Cu2SiSe3 in P21/c
functional: PBEsol
V/N: 20.1 Å³ per atom

orthorhombic In4Co in Ibam
functional: PET-OMat-S (machine-learned potential)
V/N: 23.0 Å³ per atom

cubic WNi4Al in F-43m
functional: MACE-MPA-0 (machine-learned potential)
V/N: 12.0 Å³ per atom

rhombohedral MgCd6S7 in R3m, +0.75% (0001) biaxial strain
functional: r²SCAN
V/N: 25.2 Å³ per atom

trigonal Nb4Mo3Ru2 in P-3m1
functional: PET-OMat-S (machine-learned potential)
V/N: 16.4 Å³ per atom

Zr3S2Se2Te2 in P-3m1, +2% biaxial strain in the (0001) plane
functional: BEEF-vdW
V/N: 29.4 Å³ per atom

orthorhombic cupric oxide in Cmce
functional: r2SCAN+rVV10
V/N: 10.0 Å³ per atom
experiment: CuO (C2/c): volume = 10.13 Å³/atom (diffraction)

monoclinic Ag2Cu3CoSn2 in Pm, pressurized to 6 GPa
functional: r²SCAN
V/N: 14.7 Å³ per atom

monoclinic NaTlAs in C2/m
functional: r²SCAN
V/N: 26.3 Å³ per atom

orthorhombic Nb4Mo2Si3Ge in Imma
functional: PET-OMat-S (machine-learned potential)
V/N: 15.8 Å³ per atom

tetragonal CaSc2Pt3 in P4/mmm, +1.5% [001] uniaxial strain
functional: MACE-MPA-0 (machine-learned potential)
V/N: 19.2 Å³ per atom

hexagonal CaPdAs in P-6m2
functional: LDA
V/N: 19.7 Å³ per atom

monoclinic C6H6Se4 in P21, pressurized to 1.5 GPa
functional: rVV10
V/N: 12.8 Å³ per atom

monoclinic TiAu6Sn in C2/m, +0.75% (001) biaxial strain
functional: MACE-MPA-0 (machine-learned potential)
remark: doubtful: it relaxed to a cell whose proportions differ from the given one's by over 8%
V/N: 18.7 Å³ per atom

rhombohedral In4BSb2As3 in R3m
functional: r²SCAN
V/N: 28.3 Å³ per atom

tetragonal SrAl2SnO6 in P4/mmm
functional: rSCAN
V/N: 10.1 Å³ per atom